As measured, HfO2 (P21/c) has a volume of 11.53 Å³/atom (diffraction). Calculations on tetragonal HfO2 with GGA-PBE yield a volume of 11.1 Å³/atom.
When RbBe2BO3F2 (R32) is measured, the volume is 12.53 Å³/atom (293 K, diffraction). With r²SCAN, we obtain for RbBe2BO3F2 (space group R32) a volume of 12.5 Å³/atom.
With GGA-PBE, we obtain for monoclinic BiPb (space group No. 12) (biaxial ε_∥ = -1.6%, (001) plane) (remark: doubtful) an elastic strain energy of 0.038 meV atom⁻¹.
Calculations on FeB-type YPt (space group Pnma) with GGA-PBEsol yield an electronic density of states near the Fermi level (within about 0.2 eV) of 0.577 states/eV per atom.
With HSE, we obtain for a nanosheet of ordered Cd0.5Zn0.5I2 a theoretical bandgap of 3.22 eV.
Calculations on ZrN (space group P63/mmc) with r2SCAN+rVV10 yield an electronic density of states near the Fermi level (within about 0.2 eV) of 0.265 states/eV per atom.
Calculations on Nb2CN (space group P4/mmm) with GGA-PBE yield a formation energy of -0.82 eV/atom.
Calculations on rhombohedral ordered GaTe0.5Se0.5 (space group No. 160) with PBE+D3 yield a volume of 28.4 Å³/atom.
Calculations on rhombohedral Ge7Si6Sn (space group No. 146) (+1.6% biaxial strain in (0001), no Poisson relaxation) with PBE0@PBE yield a theoretical bandgap of 1.53 eV.
Calculations on trigonal S2Se2VW (space group No. 156) (biaxial ε_∥ = +1.2%, (0001) plane) with rev-vdW-DF2 yield a theoretical bandgap of 0.00 eV.
With PBE+D3(BJ), we obtain for rhombohedral ordered AlSe0.5S0.5 (space group No. 160) (R3m configuration, 17% heteroatomic pairs) a formation energy of -0.78 eV/atom.
Calculations on Ba2YCu3O8 (space group P4/mmm) (+1% biaxial strain in the (001) plane) with PET-OMat-S (machine-learned potential) yield an elastic strain energy of 2.235 meV atom⁻¹ and a direction-averaged in-plane stress σ_ip (positive for tension) of 2.765 GPa.
Calculations on HfZr3O8 (space group Pmmm) (at 6 GPa) with r²SCAN yield an electron effective mass m* of 0.87 m₀.
With GGA-PBE, we obtain for cubic CdLi2Pb (space group No. 225) a lowest optical-branch frequency at the BZ center (negative for an imaginary mode) of 71.21 1/cm.
With SevenNet-0 (machine-learned potential), we obtain for Au3Pd2Cu2Al2 (space group P3m1) (-0.75% uniaxial strain along [0001]) an elastic strain energy of 0.246 meV atom⁻¹ and a stress along the uniaxial loading direction (positive for tension) of -0.681 GPa.
With GGA-PBEsol, we obtain for monoclinic Ge2Si2Ti3Zr (space group No. 6) (biaxial ε_∥ = -0.5%, (001) plane) an electronic density of states near the Fermi level (within about 0.2 eV) of 0.371 states/eV per atom, an elastic strain energy of 0.810 meV atom⁻¹ and a direction-averaged in-plane stress σ_ip (positive for tension) of -1.280 GPa.